DFT results

formula	symmetry	case	theory	remark	result	measured
Mn3 O4	#141	-	r²SCAN+U	without LO-TO splitting	maximum zone-center phonon frequency (no LO-TO splitting) 642 cm^-1	highest zone-centre phonon = 660 cm⁻¹ (tetragonal spinel, single crystal, 300 K, Raman scattering)
B1 NbC	-	-	optB86b-vdW	-	E_f -0.64 eV/atom	formation enthalpy = -33.6 kcal/mol, or -0.729 eV/atom (NaCl type, 298 K)
sanmartinite (ZnWO4)	-	-	vdW-DF2	-	shear modulus of a randomly oriented polycrystal 37.1 GPa; aggregate Young's modulus 101 GPa; Poisson coefficient ν in the isotropic approximation 0.362; C11 194 GPa; C12 76.2 GPa; C13 97.5 GPa	-
chalcopyrite AgAlTe2	-	using the r2SCAN-rVV10 relaxed structure	DD-r²SCANH with spin-orbit coupling	-	theoretical E_g^dir 2.24 eV	band gap = 2.35 eV
half-Heusler LiCdP	F-43m	-	LAK	-	E_f -0.57 eV/atom	-
hcp Dy	-	-	PBE+D3	-	B_0 42 GPa	bulk modulus = 40.5 GPa (α, hexagonal)
rock-salt CsF	Fm-3m	-	PBE0	-	ε_∞ 2.19	electronic permittivity = 2.16
hexagonal NiS	-	-	r²SCAN+D4	-	spin moment per Ni atom 1.19 Bohr magnetons	ordered moment = 1.7 μB (NiAs type, for Ni, low-temperature phase, approximate)
O21 Pb4 Se6 V2	#43	-	r²SCANh	-	average volume per atom 15.2 Å3/atom	volume = 15.07 Å³/atom (296 K, diffraction)
Cl1 O12 P3 Pb5	#176	-	PBEsol	-	theoretical E_g^dir 3.50 eV	-
perovskite GdMnO3	-	-	r²SCAN0	-	unit-cell parameter a 5.852 Å; length of lattice vector b 7.394 Å; lattice parameter c 5.309 Å	a = 5.318, b = 5.866, c = 7.431 Å (orthorhombic distorted perovskite (Pbnm), single crystal, Pbnm setting, on the paper's own axes)
FeSi-type OsSi	#198	using the r²SCAN-relaxed structure	HSE06	-	theoretical electronic band gap 1.13 eV	band gap = 0.34 eV (cubic)
MgCu2	Fd-3m	-	B3LYP	-	unit-cell parameter a 7.133 Å	a = 7.01 Å (MgCu2 type (C15))
pyrite-type PtSb2	#205	-	PBE	-	shear modulus of a randomly oriented polycrystal 56.0 GPa; aggregate Young's modulus 143 GPa; Poisson coefficient ν in the isotropic approximation 0.273; C11 210 GPa; C12 51.8 GPa; C13 51.8 GPa	C11 = 260 GPa (pyrite, single crystal, 298 K, ultrasonic pulse-echo), C12 = 68 GPa (pyrite, single crystal, 298 K, ultrasonic pulse-echo)
paraelectric CsH2PO4	-	-	PBE0	-	B_0 22 GPa	-
α-BiB3O6	-	-	PBE0	-	theoretical electronic band gap 6.16 eV	band gap = 4.55 eV (single crystal)
Ba1 S2 Sn1	#14	-	B3LYP	-	E_f -1.49 eV/atom	-
cubic LiI	-	-	PBE+D3	-	ε_∞ 4.35	electronic permittivity = 3.8
RuO2	P42/mnm	-	r²SCANh	-	E_f -1.21 eV/atom	formation enthalpy = -72.8 kcal/mol (298 K)
spinel CdIn2O4	Fd-3m	on the r2SCAN structure	HSE06	-	theoretical electronic band gap 2.52 eV	-
Cl3 Ta1	#12	-	r²SCAN+rVV10	-	net magnetization 0.00 Bohr magnetons per atom	-
cotunnite-type SnCl2	-	-	vdW-DF-cx	-	E_f -1.16 eV/atom	formation enthalpy = -325.1 kJ/mol, or -1.123 eV/atom (298 K)
InVO4	Cmcm	-	vdW-DF-cx	-	C33 141 GPa; C44 44.0 GPa; C66 34.1 GPa	-
Magnéli phase Ti4O7	-	-	MS2	in its own antiferromagnetic order	net magnetization 0.00 Bohr magnetons per atom	-
AlB2-type UB2	-	-	rev-vdW-DF2	-	unit-cell parameter a 3.076 Å; lattice parameter c 4.019 Å	a = 3.136, c = 3.988 Å (AlB2 type)
trigonal Te	P3121	-	LDA	-	average volume per atom 31.3 Å3/atom	volume = 33.77 Å³/atom (diffraction)
D03 Fe3Ga	-	-	vdW-DF3-opt2	-	shear modulus of a randomly oriented polycrystal 61.6 GPa; aggregate Young's modulus 167 GPa; Poisson coefficient ν in the isotropic approximation 0.353; C11 209 GPa; C12 179 GPa; C13 179 GPa	-
chalcopyrite AgInTe2	-	-	r²SCAN+D3	-	unit-cell parameter a 6.484 Å; lattice parameter c 12.741 Å	a = 6.43, c = 12.59 Å (chalcopyrite)
Cd2 Eu1 P2	#164	-	r2SCAN	-	unit-cell parameter a 4.335 Å; lattice parameter c 7.112 Å	a = 4.325, c = 7.177 Å (trigonal CaAl2Si2-type, 298 K, XRD)
wurtzite BeO	P63mc	on the r2SCAN structure	GLLB-SC	-	theoretical E_g^dir 11.36 eV	band gap = 10.2 eV (bromellite)
zinc blende BeSe	#216	-	PBEsol	-	average volume per atom 16.9 Å3/atom	-
AuTeI	P21/c	on the r2SCAN+rVV10 structure	G0W0@HSE06	-	theoretical E_g^dir 1.72 eV	optical gap = 0.9 eV (approximate value, spectral reflectance)